Calculated properties

ZnCdTi2O6 (R3), neutral Zn vacancy, 40-atom cell by PBEsol → net μ_spin per cell 2 μB, largest atomic spin magnetic moment 0.114 μB
ordered PbSnSTe0.25Se0.75 (I4/mmm) by LDA (remark: doubtful: the cell and its end members may not have kept one structure) → ΔE_mix vs. P4/mmm PbSnSSe and P4/mmm PbSnSTe 0.432 meV atom⁻¹
ordered InSe0.75S0.25 (Pmn21) by PET-MAD-S 1.6+D3(BJ) (machine-learned potential) → frequency of the lowest Γ-point optical mode (negative values denote imaginary frequencies) 18.58 1/cm
ScInN2 (R-3m), (11-20) surface, 6.5 Å film by PET-OMat-S (machine-learned potential) → γ_surf 1.81 J/m2
IrPtGe2 (Pmn21), (100) surface, 5.5 Å film by SevenNet-0 (machine-learned potential) → γ_surf 1.03 J/m2
MgCdZnO3 (P3m1) by PBEsol → theoretical largest energy gap near the Fermi level 1.069 eV, theoretical HOMO-LUMO energy gap ΔEHL 1.069 eV
HfSn2S6 (C2/m) by PET-OMat-S+D3(BJ) (machine-learned potential) → B0 39 GPa
AuCuSb2 (P-3m1) by LDA → DOS within ~0.2 eV of EF 0.421 states/eV per atom, average Fermi velocity 8.146 10⁵ m/s
WSeS (Cm) by PBE+D3(BJ) → D_calc 8.748 g/cm^3, average nearest-neighbour interatomic distance 2.446 Å, a-axis length 12.59 Å, b-axis length 3.222 Å, lattice constant c 5.562 Å, ∠(a, c) of the conventional cell 97.09 degrees
Mg2AgZn (Fm-3m), Cd substituting for Ag, 1 in 8 by r2SCAN (remark: doubtful) → substitution energy E_sub 0.33 eV
WHfSTe3 (P3m1), vanadium at the Hf position, 1 in 4 by PET-MAD-S 1.6 (machine-learned potential) (remark: doubtful: it includes the strain energy of another functional's geometry) → substitution energy E_sub 1.65 eV
r-BN (R3m), sheet, 2 layers by rev-vdW-DF2 → average nearest-neighbour interatomic distance 1.450 Å, vertical height h between the lowest and highest atoms 3.300 Å, average interlayer spacing 3.299 Å
LiTiO2, slab model of the (001) surface, about 8 Å thick, with Fe for the outermost Ti by PBEsol → DOS within ~0.2 eV of EF 0.323 states/eV per atom, DOS spin polarization near EF -64.20 %, largest atomic spin magnetic moment 3.341 μB
MnCoP(010) slab (Pnma), 6.8 Å film by PBEsol → average nearest-neighbour interatomic distance 2.219 Å, slab thickness between the outermost nuclei 5.225 Å, min. internuclear distance 2.144 Å
scrutinyite-type SnO2(001) slab, 7.9 Å film by PBE → VBM depth below vacuum 7.25 eV; vs observed: SnO2 (P42/mnm): ionisation energy = 7.9 eV (valence band maximum relative to vacuum)
TiO2(10-11) slab (P3121), 3.9 Å film by WC (remark: doubtful: it includes the strain energy of another functional's geometry) → γ_surf 0.53 J/m2; vs observed: TiO2 (rutile, P42/mnm): mean surface energy = 2.2 J/m² (anhydrous surface)
Mg2Zn2S3Se (P3m1), neutral Se vacancy, 32-atom cell, from the pure elements by PBE (remark: doubtful: it includes the strain energy of another functional's geometry) → defect formation energy 2.99 eV
ordered Sn0.5Si0.5O2 (P2) by PBE (remark: doubtful) → reciprocal of the direction-averaged inverse hole effective mass 5.411 m0
HfO2 (Pbca), (001) surface, 10.2 Å film by PBE → VBM depth below vacuum 7.25 eV
InGaAs2 (P3m1) by PBEsol → average volume per atom 25.4 Å3/atom
MgZnH3F (Cm) by PBE → E_f -0.69 eV per atom
CoNiGeSi (Pmm2), (110) surface, 6.7 Å film by LDA (remark: doubtful: it includes the strain energy of another functional's geometry) → γ_surf 1.36 J/m2
AgGaAsBr (Cc), (010) surface, 8.3 Å film by WC → theoretical bandgap 1.27 eV
Sr2AlTaO6 (P4/mmm) by r2SCAN → average volume per atom 12.1 Å3/atom
rock-salt HfN (Fm-3m) by LDA → average volume per atom 11.1 Å3/atom; vs observed: volume = 11.53 Å³/atom (diffraction)
ZnAg5Sb2 (Cm), middle pair by PBEsol → closest separation of the Zn atom pair 3.352 Å
In, slab model of the (001) surface, about 13 Å thick by PBEsol → workfunction 3.70 eV
CdSnP2(11-20) slab (R3m), 4.2 Å film by PBEsol → average nearest-neighbour interatomic distance 2.451 Å, slab thickness between the outermost nuclei 2.924 Å, min. internuclear distance 2.429 Å
Hf2TiS6, nanosheet by PBE → E_vac − E_CBM 5.50 eV
diamond (C), (111) facet, 16.5 Å film, hydrogen-capped by PBEsol → VBM depth below vacuum 3.25 eV
ordered W0.5Mo0.5S0.25Se1.75 (Cm), I at the Se position (I_Se) (site 7 of 7), 1 in 14 by PBE+D3(BJ) → substitution energy E_sub 1.42 eV
LiMnO2 (P2/c) by PBE → largest atomic spin magnetic moment 3.444 μB; vs observed: LiMnO2 (Pmmn): ordered moment = 3.69 μB (for Mn, at 11 K, by neutron diffraction, on a powder)